First-principles data

When CuRuO4 [Pnc2] is calculated with DFT (r2SCAN), the largest atom-resolved magnetic moment is 1.03 μB, the magnetization is 0.00 T and the absolute value of the spin polarization at EF is 0.00 %.

When CaCeAg4 [Imm2] is calculated with DFT (r2SCAN) (remark: the magnetic order is undecided), the largest atom-resolved magnetic moment is 1.10 μB, the magnetization is 0.10 T and the absolute value of the spin polarization at EF is 22 %.

When SrNi7Al16O32 [C2] is calculated with r²SCAN+U, the largest atom-resolved magnetic moment is 1.68 μB, the magnetization is 0.04 T and the magnetic energy difference ΔE = E_other − EFM (lowest-energy other order) is -6 meV per magnetic atom.

We ran DFT (r2SCAN) on Sc6Cu2Ga [Immm] (remark: the magnetic order is undecided) and found that its largest atom-resolved magnetic moment is 0.06 μB, its magnetization is 0.02 T and its absolute value of the spin polarization at EF is 7 %.

When Cu3O(BO3)F [P21/c] is calculated with DFT (r2SCAN), the largest atom-resolved magnetic moment is 0.68 μB, the magnetization is 0.00 T and the magnetic energy difference ΔE = E_other − EFM (lowest-energy other order) is -15.6 meV per magnetic atom.

We ran PBE0 on FeIn8(PF6)7F6 [P1] (remark: the magnetic order is undecided) and found that its largest atom-resolved magnetic moment is 4.01 μB and its magnetization is 0.05 T.

When Co16Ru47Cd [Cm] is calculated with DFT (r2SCAN), the largest atom-resolved magnetic moment is 1.40 μB, the magnetization is 0.00 T and the absolute value of the spin polarization at EF is 0.00 %.

When Y5Ir2O12 [C2/m] is calculated with r²SCAN+rVV10, the largest atom-resolved magnetic moment is 0.61 μB, the magnetization is 0.00 T and the magnetic energy difference ΔE = E_other − EFM (lowest-energy other order) is -3 meV per magnetic atom.

In experiments on Fe2O3 (Ia-3), the ordered moment is 4.02 μB (for Fe, 10 K, neutron powder diffraction). In experiments on Fe2O3 (γ (spinel), Fd-3m), the saturation magnetisation is 0.52 T. We ran DFT (r2SCAN) on bixbyite-type Fe2O3 and found that its largest atom-resolved magnetic moment is 3.81 μB, its magnetization is 0.00 T and its magnetic energy difference ΔE = E_other − EFM (lowest-energy other order) is -214 meV per magnetic atom.

We ran DFT (r2SCAN) on inverse Heusler Mn2RuSi [F-43m] and found that its largest atom-resolved magnetic moment is 3.28 μB, its magnetization is 0.48 T and its absolute value of the spin polarization at EF is 100 %.

When AgMnF4 [P21/c] is calculated with DFT (r2SCAN) (remark: the magnetic order is undecided), the largest atom-resolved magnetic moment is 3.26 μB, the magnetization is 0.60 T and the magnetic energy difference ΔE = E_other − EFM (lowest-energy other order) is 0.0 meV per magnetic atom.

We ran r²SCAN+U on Tl2MoF5 [C2/c] and found that its largest atom-resolved magnetic moment is 1.73 μB, its magnetization is 0.00 T and its magnetic energy difference ΔE = E_other − EFM (lowest-energy other order) is -4 meV per magnetic atom.